Simulation summary

Y3FeIn in No. 221 by PET-OMat-S (machine-learned potential) => energy of formation -0.05 eV/atom
LaMnPtGe2 in No. 119, ε_biax = -2% in the (001) plane by r2SCAN meta-GGA => volume 19.1 Å³/atom
Zr2Ti2Mo3N7 in No. 160 by HSE06 hybrid DFT (remark: doubtful: it includes the strain energy of another functional's geometry) => energy of formation -1.03 eV/atom
WMo5 in P-3m1 by GGA-PBEsol => density of states within about 0.2 eV of the Fermi level 0.627 states/eV per atom
MnCo3 in P63/mmc, +1% biaxial strain in the (0001) plane by MACE-MPA-0 (machine-learned potential) => volume 11.3 Å³/atom
Co2Pt5Ni5 in No. 12 by r2SCAN meta-GGA => lattice constant a 11.30 Å, lattice constant b 3.650 Å, lattice constant c 8.355 Å, density 15.02 g/cm³, mean distance to the nearest neighbour 2.560 Å, β of the conventional cell 117.1 °
Mg6ZnAl in No. 65, Cmmm ordering by r2SCAN meta-GGA => density 2.458 g/cm³, mean distance to the nearest neighbour 3.037 Å, lattice constant a 6.122 Å, lattice constant b 18.25 Å, lattice constant c 8.642 Å
Sn6SiGe3 in No. 44, pressure: 2 GPa by GGA-PBEsol => density of states within about 0.2 eV of the Fermi level 0.102 states/eV per atom
Yb2PdPtSb2 in No. 115 by HSE06 hybrid DFT => volume 24.3 Å³/atom
Ga4Te2SeS in No. 160 by HSE06+D3(BJ) => lowest optical phonon at the zone centre (negative if imaginary) 24.46 cm⁻¹
wurtzite MnTe in P63mc by DFT-LDA (remark: not the ground state) => calculated band gap 0.00 eV; vs expt.: MnTe (P63mc): band gap 2.4 eV (film, UV-Vis absorption)
C2Br4 in P21/c, at 2 GPa by rev-vdW-DF2 (remark: doubtful) => hole mass (harmonic mean over directions) 1.807 m_e
Rh3VAs4 in No. 6 by GGA-PBEsol => transverse speed of sound in a polycrystal 2.724 km/s, elastic Debye temperature 367.3 K
HfV2WO10 in P4, at 2.5 GPa by GGA-PBEsol => volume 12.7 Å³/atom
BaCaY4O8 in No. 216 by MACE-MPA-0 (machine-learned potential) (remark: without LO-TO splitting) => top optical phonon 540 cm-1
C4H7BrINS2 in Cc by HSE06+D3 => lattice constant a 15.79 Å, lattice constant b 5.784 Å, lattice constant c 12.43 Å, density 2.414 g/cm³, mean distance to the nearest neighbour 1.390 Å, β of the conventional cell 124.5 °; vs expt.: a = 15.687, b = 5.807, c = 12.675 Å (293 K, X-ray diffraction, on the paper's own axes)
Sc3CP in No. 63 by HSE06 hybrid DFT => energy of formation -1.05 eV/atom
Hf3TiSe8 in No. 166, fixed Hf3TiS8 cell by DFT-LDA => density of states within about 0.4 eV of the Fermi level 0.221 states/eV per atom
Cu2Al3 in No. 164, under uniaxial strain of +1.6% in the [1-100] direction by HSE12 => calculated band gap 0.00 eV
V3Se2Te4 in No. 156, ferromagnetic configuration by r²SCAN+D3(BJ) => net moment 0.34 μB/atom
Cr4Al11 in No. 2, under uniaxial strain of +3.6% in the [100] direction by GGA-PBEsol => longest distance from Al to its first shell of neighbours 3.320 Å, mean transverse strain -0.608 %
VPdTe4 in No. 8 by BEEF-vdW => density of states within about 0.2 eV of the Fermi level 0.574 states/eV per atom, spin polarisation near the Fermi level 30.75 %, largest spin moment on one atom 1.164 μB
Sn2MnTe4 in No. 12, collinear up-up-down state by r2SCAN meta-GGA => density of states within about 0.4 eV of the Fermi level 0.414 states/eV per atom, spin polarisation near the Fermi level 0.92 %, largest spin moment on one atom 4.179 μB, energy relative to the parallel start -3.215 meV per Mn atom
CaRuN3 in No. 63 by OFR2 => density of states within about 0.2 eV of the Fermi level 0.459 states/eV per atom
C6H8N3S5Re in No. 2 by DD-RSH-CAM => calculated smallest direct gap 3.042 eV
Ga6TeSe2S3 in No. 156, uniaxially strained by +1.5% along [1-100], zero transverse strain by HSE06+D3 => mean distance to the nearest neighbour 2.423 Å, shortest distance from Te to its first shell of neighbours 2.580 Å, longest distance from Te to its first shell of neighbours 2.584 Å
Mg4SnSiO8 in No. 156 by HSE06 hybrid DFT => density 3.914 g/cm³, mean distance to the nearest neighbour 1.854 Å, lattice constant a 6.031 Å, lattice constant c 5.009 Å, mean distance from the Mg site to its first shell of neighbours 2.105 Å
HfNi3Si4 in No. 6 by PET-OMat-S (machine-learned potential) => shear modulus (Hill average) 44.74 GPa, Young's modulus (Hill average) 121.9 GPa, Poisson's ratio (Hill average) 0.363, longitudinal speed of sound in a polycrystal 5.449 km/s, transverse speed of sound in a polycrystal 2.529 km/s, elastic Debye temperature 353.1 K
CS2 in No. 64, ε_biax = -1.6% in the (001) plane by HLE16 => onset of strong absorption (10 per μm) 3.731 eV, reflectance at 589 nm 12.49 %, refractive index at 589 nm 2.093, extinction coefficient at 589 nm 0.000, refractive index at 193 nm 1.028, extinction coefficient at 193 nm 0.004
Au6Al in R-3, at 10 GPa by GGA-PBEsol => reflectance at 589 nm 77.74 %, extinction coefficient at 589 nm 3.513, refractive index at 193 nm 1.560, extinction coefficient at 193 nm 1.565
Mg2LaBiO6 in No. 146 by r2SCAN meta-GGA => calculated smallest direct gap 2.122 eV
Ca2Co3Cd in No. 166 by HSEsol => net moment 0.84 μB/atom